{"formula": "rhenium ditelluride (ReTe2)", "sg": "P-1, No. 2", "case": "W in an interstitial position", "xc": "the study of a defect in HSE06 (with r²SCAN+rVV10's lattice and size correction)", "depth of the defect donor level from the conduction band edge (HSE06 hybrid functional) [eV]": 0.53, "EA − E_VBM of the defect (HSE06) [eV]": 0.57, "ionisation energy of the defect's deepest level with respect to the nearer band edge (HSE06) [eV]": 0.33}
{"formula": "LaIn3S6", "sg": "P21/m", "xc": "r²SCAN+rVV10", "K0 [GPa]": 73}
{"formula": "antifluorite dipotassium telluride", "xc": "r²SCAN+rVV10", "volume per atom [Å3/atom]": 45, "lab value": "volume 45.15 Å³/atom (diffraction)"}
{"formula": "V4Si4O13", "sg": "P-1, No. 2", "xc": "r²SCAN+U", "formation energy of a surface O vacancy [eV]": 5.11}
{"formula": "Mn2Pd5Au5", "sg": "C2/m, No. 12", "xc": "r²SCAN+rVV10", "calculated band gap [eV]": 0.0}
{"formula": "K2ZnSnTe4", "sg": "I-42m", "xc": "the study of doping limits (r²SCAN+rVV10, against HSE06's band edges)", "p-type pinning level E_pin − E_VBM [eV]": 0.22, "upper limit of the Fermi level under n-type doping, measured down from the CBM [eV]": -0.27}
{"formula": "MgNiO2(001)", "sg": "I41/amd, No. 141", "xc": "r²SCAN+U", "γ_surf [J/m2]": 1.1}
{"formula": "Tm3Cu4Ge4", "sg": "Immm", "case": "(121) surface", "xc": "RPBE", "RPBE adsorption energy of H [eV]": -0.295, "RPBE-calculated adsorption energy E_ads for CO [eV]": -0.61, "RPBE adsorption energy of H relative to that of CO [eV]": 0.31}
{"formula": "Y16RhSi31", "sg": "Fmm2, No. 42", "xc": "DFT-r2SCAN", "formation energy from the elements [eV per atom]": -0.6}
{"formula": "hexagonal manganese monoantimonide(10-11)", "xc": "DFT-r2SCAN", "γ_surf [J/m2]": 0.8}
{"formula": "CrAl3", "sg": "I4/mmm, No. 139", "case": "nonmagnetic calculation", "xc": "DFT-r2SCAN", "ρ [g/cm^3]": 3.98, "cohesive energy [eV per atom]": 3.60, "D(EF) [per eV per atom]": 1.276}
{"formula": "AcS(100)", "sg": "Fm-3m, No. 225", "xc": "DFT-r2SCAN", "work function [eV]": 1.7}
{"formula": "ordered AgAlTe0.5Se1.5(20-1)", "sg": "C2, No. 5", "xc": "DFT-r2SCAN", "γ_surf [J/m2]": 0.4}
{"formula": "Mg2Ga2Te2S3", "sg": "P-3m1, No. 164", "xc": "DFT-HSE06", "calculated smallest direct band-gap energy Eg,dir [eV]": 2.85, "calculated band gap with SOC [eV]": 1.74}
{"formula": "CrNiP", "sg": "Pnma, No. 62", "xc": "DFT-r2SCAN", "K0 [GPa]": 172}
{"formula": "Rb16MgFe15F48", "sg": "Fmmm, No. 69", "xc": "r²SCAN+U", "ρ [g/cm^3]": 4.50, "signed distance to the hull of all other phases (positive above) [meV/atom]": 1}
{"formula": "Fe3Ni", "sg": "P4/mmm, No. 123", "xc": "DFT-r2SCAN", "K0 [GPa]": 186}
{"formula": "CaCeReH6", "sg": "F-43m, No. 216", "xc": "DFT-HSE06", "net spin moment [μB per atom]": 0.0}
{"formula": "Li4GaF7", "sg": "F-43m, No. 216", "xc": "r²SCAN+rVV10", "shear modulus G [GPa]": 17, "Young's modulus [GPa]": 48}
{"formula": "praseodymium orthotantalate (PrTaO4)", "sg": "P21/c, No. 14", "xc": "DFT-r2SCAN", "shear modulus G [GPa]": 48, "Young's modulus [GPa]": 130}
{"formula": "Fe6Si2B", "sg": "P-62m, No. 189", "xc": "DFT-r2SCAN", "average surface energy γ_avg of the Wulff particle [J/m2]": 2.267, "relative area of the most exposed facet family in the Wulff construction [%]": 38, "flatness of the crystal's equilibrium form": 1, "crystal elongation from the Wulff construction": 1, "Wulff crystal sphericity": 0.97, "formation energy of a 5 nm nanoparticle [eV per atom]": -0.079}
{"formula": "Ag24TaSb7S32", "sg": "Cm, No. 8", "xc": "r²SCANh", "formation energy from the elements [eV per atom]": -0.3}
{"formula": "ordered Ag2CdSn0.25Si0.75S4", "sg": "I-4m2, No. 119", "xc": "r²SCANh", "calculated band gap [eV]": 1.8}
{"formula": "CuHg2BTe4", "sg": "I-4", "xc": "r²SCAN+rVV10", "crystal elongation from the Wulff construction": 1, "flatness of the crystal's equilibrium form": 1.21, "relative area of the most exposed facet family in the Wulff construction [%]": 73, "average surface energy γ_avg of the Wulff particle [J/m2]": 0.38, "formation energy of a 5 nm nanoparticle [eV per atom]": 0.073, "Wulff crystal sphericity": 0.92}
{"formula": "Bi2GeTe4", "sg": "R-3m, No. 166", "xc": "r²SCANh", "calculated band gap [eV]": 1.2, "lab value": "band gap 0.2 eV (0 K)"}
{"formula": "Al2SnTe", "sg": "I-42d, No. 122", "xc": "r²SCAN+rVV10", "volume per atom [Å3/atom]": 30}
{"formula": "orthorhombic bismuth metasilicate", "sg": "Cmc21, No. 36", "xc": "G0W0@r²SCAN", "calculated G₀W₀ gap [eV]": 4.51}
{"formula": "huanzalaite (magnesium wolframate)", "xc": "r²SCAN+U", "calculated smallest direct band-gap energy Eg,dir [eV]": 4.04, "calculated band gap with SOC [eV]": 3.93, "lab value": "band gap 4.06 eV (wolframite, direct, optical absorption), band gap 4.95 eV (77 K, excitation threshold of thermally stimulated luminescence)"}
{"formula": "Hf2NbMn3", "sg": "Amm2, No. 38", "xc": "DFT-r2SCAN", "formation energy from the elements [eV per atom]": -0.1}
{"formula": "MgScAlO4", "sg": "R3m", "xc": "r²SCAN+rVV10", "electron DOS mass [mₑ]": 7.96, "density of states effective mass of holes mdh [mₑ]": 11.03, "minimum CB to CB+1 separation ΔE_min around the CBM [eV]": 0.33, "smallest principal value of the conduction-band effective mass tensor [mₑ]": 1.67, "maximum directional electron effective mass [mₑ]": 40.54, "abs(Ec↑ − Ec↓) [eV]": 0.00}
{"formula": "GdFeB4", "sg": "Pbam, No. 55", "xc": "DFT-r2SCAN", "Young's modulus [GPa]": 415}
{"formula": "FeCrTeO6", "sg": "P-421m, No. 113", "case": "neutral Cr vacancy, at the Cr-rich extreme", "xc": "r²SCAN+U", "E_f [eV]": 9.3}